Calculated properties

With r²SCAN, we obtain for an orthorhombic strontium stannate(101) slab (Pnma, orthorhombic) a surface energy of 1.34 J/m². In the lab, Zr3GeO8 (I-42m) shows a volume of 10.91 Å³/atom (diffraction). Calculations on Zr3GeO8 (I-42m) with r²SCAN yield a volume of 11.0 Å³ per atom. With r²SCAN, we obtain for ZrCuSn intermetallic (Pnma, orthorhombic) an elongation of the equilibrium shape of 1.01, a flatness of the equilibrium shape of 1.038, a share of the equilibrium shape on its main form of face of 33 %, a mean surface energy of the equilibrium shape of 1.46 J/m², a formation energy of a 5 nm particle of -0.219 eV per atom and a sphericity of the equilibrium shape of 0.95. As measured, AgSnSe2 (cubic, Fm-3m) has a formation enthalpy of -124.9 kJ/mol, or -0.3236 eV/atom (298 K, saturated solid solution based on AgSnSe2, extrapolated from 483-583 K, galvanic cell EMF). With r2SCAN+rVV10, we obtain for silver tin diselenide (R-3m, rhombohedral) a formation energy of -0.36 eV per atom. Calculations on ordered Tl3Te1.5S0.5 (P2_1/c, monoclinic) with r²SCAN yield a formation energy of -0.26 eV per atom. With r²SCAN, we obtain for Sr3AlAs3 (Cmce) (remark: another defect is cheaper) an energy of the cheapest swap of two unlike atoms of 3.40 eV. Calculations on an Y4TeS2(0001) slab (R-3m, rhombohedral) with r²SCAN yield a work function of 3.45 eV. When SiO2 (P41212) is measured, the volume is 14.35 Å³/atom (diffraction). With r²SCAN, we obtain for α-cristobalite silica (P4_12_12, tetragonal) a volume of 14.3 Å³ per atom.